Computed values

r2SCAN meta-GGA run on monteponite (CdO) finished: volume = 13 Å³ per atom [measured: volume 12.94 Å³/atom (diffraction)]
PET-OMat-S (machine-learned potential) run on NiAs-type IrSn finished: volume = 20 Å³ per atom [measured: volume 19.05 Å³/atom (diffraction)]
r2SCAN meta-GGA run on hexagonal MnFeSb in P-62m, No. 189 finished: volume = 16 Å³ per atom
r2SCAN meta-GGA run on tetragonal Ba2SrCaTi4O12 in I4/mmm, No. 139 finished: volume = 12 Å³ per atom
LAK run on monoclinic KAg3Se2 in C2/m, No. 12 finished: volume = 26 Å³ per atom [measured: volume 23.98 Å³/atom (diffraction)]
PET-MAD-S 1.6+D3(BJ) (machine-learned potential) run on rhombohedral InGaAsSb in R3m, No. 160 finished: volume = 28 Å³ per atom
GGA-PBE run on AgSn2 in Fm-3m finished: volume = 26 Å³ per atom
GGA-PBE run on monoclinic AlInGa2P3As in Pm, No. 6 finished: volume = 23 Å³ per atom
SevenNet-l3i5+D3(BJ) (machine-learned potential) run on tetragonal GaAl4AsP4 in I-4, No. 82 finished: volume = 21 Å³ per atom
PET-MAD-S 1.6 (machine-learned potential) run on tetragonal WPt in P4/mmm, No. 123 finished: volume = 15 Å³ per atom
rVV10 run on SnGeBi4S8 in C2/m finished: volume = 26 Å³ per atom
GGA-PBEsol run on 2H-BaMnO3 in P63/mmc, No. 194 finished: volume = 13 Å³ per atom [measured: volume 13.54 Å³/atom (diffraction)]
MACE-MPA-0 (machine-learned potential) run on rhombohedral SrZrO2 in R3m, No. 160 finished: volume = 18 Å³ per atom
GGA-PBEsol run on HfZrNb2N4 in Pmm2 finished: volume = 11 Å³ per atom
GGA-PBE run on rhombohedral KSn4P3O12 in R3c, No. 161 finished: volume = 19 Å³ per atom [measured: volume 16.74 Å³/atom (293 K, diffraction)]
SevenNet-l3i5 (machine-learned potential) run on BaSrHf2O6 in Imm2 finished: volume = 14 Å³ per atom